First-principles data

DFT (r2SCAN) predicts that SnB2Te4 [I422] has a m_e* of 0.33 m_0.

hybrid DFT (HSE06) gives C4H10Cl2N6O4Zn [P21/c] (at 4 GPa) a calculated smallest valence-to-conduction band gap at the same k-point of 6.209 eV.

optB88-vdW gives LiNb₃O₈ [P2₁/c] (remark: doubtful) a m_e* of 2.27 m_0.

DFT (r2SCAN) predicts that Al₂Co₃Ga [P4/mmm] has a length of lattice vector a of 2.831 Å, a c lattice constant of 8.473 Å, a mass density of 7.350 g/cc and a mean nearest-neighbour distance of 2.448 Å.

hybrid DFT (HSE06) predicts that CuPTe₃ [Cmc2₁] (constrained to the CuAsTe₃ lattice) has an electronic DOS in a window of about ±0.2 eV centered on the Fermi energy of 0.180 states/eV per atom.

DFT-LDA predicts that Bi₂O₂Se [I4/mmm] (uniaxially strained by +1.5% along [100]) has a cell volume per atom of 18.2 A^3/atom. Experimentally, unstrained Bi2O2Se (I4/mmm) has a volume of 18.49 Å³/atom (diffraction).

DFT (r2SCAN) predicts that As₂PtRb₄ [R3̄m] (P = 1.5 GPa) has a length of lattice vector a of 5.721 Å, a c lattice constant of 27.48 Å, a mass density of 4.393 g/cc, a mean nearest-neighbour distance of 2.963 Å, a shortest Pt–neighbor distance in the first coordination shell of 2.333 Å and a distance from platinum to the furthest atom in its first coordination sphere of 2.333 Å.

DFT (PBEsol) gives AsHgSbSr₂ [Cmc2₁] (-0.5% biaxial strain parallel to (001)) a cell volume per atom of 30.1 A^3/atom.

DFT (PBEsol) predicts that Ag₂F₈RhSr [I4̄m2] (P = 4 GPa) has an electronic DOS in a window of about ±0.4 eV centered on the Fermi energy of 0.404 states/eV per atom, a spin polarization near the Fermi level of 68.02 % and a largest single-site spin moment (m_max) of 0.770 μ_B.

r2SCAN+D3(BJ) predicts that Hf2Sn3Te10 [P-3m1] (+1% biaxial strain in the (0001) plane) has a length of lattice vector a of 4.092 Å, a c lattice constant of 33.46 Å, a mass density of 6.808 g/cc, a mean nearest-neighbour distance of 2.927 Å, a shortest Sn–neighbor distance in the first coordination shell of 2.941 Å and a distance from tin to the furthest atom in its first coordination sphere of 2.947 Å.

DFT (PBEsol) gives Co₂Mn₂TiZr [C222₁] an electronic DOS in a window of about ±0.4 eV centered on the Fermi energy of 1.239 states/eV per atom, a spin polarization near the Fermi level of -11.29 %, a largest single-site spin moment (m_max) of 1.196 μ_B and an energy relative to the ordered P4̄m2 structure of -3.205 meV per atom.

hybrid DFT (HSE06) predicts that Gd₃NbO₇ [C222₁] (P = 10 GPa) has a calculated electronic band gap of 4.09 eV.